DFT results

Compound  Space group  Case  experiment  Theory  Remark  Result
NaYCl₄  P2/m  -  -  r²SCAN+rVV10  -  ρ 2.63 g cm⁻³; decomposition energy (negative if stable) 21 meV atom⁻¹; E_coh 4.29 eV per atom
Cs₂Cu₃SnF₁₂  R3̄m  -  Cs2Cu3SnF12 (monoclinic low-temperature phase, P21/c): ordered moment = 0.52 μB (for Cu, 10 K, neutron powder diffraction)  r²SCAN+rVV10  the magnetic order is undecided  maximum local magnetic moment 0.76 Bohr magnetons; magnetization 0.04 T; ferromagnetic stabilization energy relative to the lowest competing magnetic order -32 meV per magnetic atom
CsCoF₄  P4/mmm  -  -  r²SCAN+U  -  current spin polarization along the optimal direction 0.0 %; maximum altermagnetic splitting ΔE_max 0.00 eV; average AM spin splitting 0.000 eV
SrEuRu4Ge4  P4/mmm  -  -  r²SCAN  -  incompressibility 93 GPa
Rb4MnSe3  Cc  -  -  GGA-PBE  -  maximum local magnetic moment 4.07 Bohr magnetons; magnetization 0.00 T; ferromagnetic stabilization energy relative to the lowest competing magnetic order -3 meV per magnetic atom
Ba₂CuF₆  Cmce  -  -  r²SCAN+rVV10  -  ρ 5.68 g cm⁻³; decomposition energy (negative if stable) -20 meV atom⁻¹; E_coh 5.02 eV per atom
NaInAl₂S₄  P4/mcc  gap: HSE06, wavelength: 589, thickness: 500  -  r²SCAN with independent particles and HSE06's gap, where absorption reaches 1 per μm  -  absorption onset (α = 1 μm⁻¹) 0.97 eV
GdScIr₄  F4̄3m  -  -  r²SCAN  -  modulus of elasticity in shear 87 GPa; Young's modulus 230 GPa